DFT results

With SevenNet-l3i5 (machine-learned potential), we obtain for ordered Hg0.5Zn0.5S0.75Se0.25 [No. 156] a mean atomic volume of 24.5 Å^3/atom. Calculations on Sc3In2GaN6 [No. 12] with LDA yield an enthalpy of formation of -1.14 eV per atom. With rev-vdW-DF2, we obtain for orthorhombic GeSe a mean atomic volume of 23.6 Å^3/atom. In experiments on GeSe (Pnma), the volume is 22.91 Å³/atom (diffraction). Calculations on Ni2SnBi [No. 187] (at 4 GPa) with r2SCAN yield a relative volume change of -3.224 %. Calculations on Fe [No. 225] with SCAN (remark: doubtful) yield a total magnetic moment per atom of 2.82 μ_B/atom. In experiments on Fe (bcc α), the saturation moment per atom is 2.2 μB. Calculations on RuNiAl2 [No. 123] with PBE (remark: doubtful: it includes the strain energy of another functional's geometry) yield an enthalpy of formation of -0.67 eV per atom. With LDA, we obtain for rock-salt HfN [Fm-3m] (+3% biaxial strain in the (001) plane) a mean density of states in a window of roughly ±0.2 eV centred on E_F of 0.301 states/eV per atom, an average electron speed at the Fermi level of 10.80 10⁵ m/s, an elastic strain energy of 41.57 meV atom⁻¹ and an average in-plane stress (tensile positive) of 18.44 GPa. With PBEsol, we obtain for AgBiSeTe [R3m] (-1.2% biaxial strain in the (11-20) plane) a lattice parameter c of 18.82 Å, a mass density of 6.919 g/cm^3, a mean NN distance of 2.759 Å, a minimum first-shell distance around Te of 2.791 Å, a d_max from Te to its first coordination shell of 2.834 Å and a perpendicular strain ε_⊥ along the (11-20) normal of 1.281 %.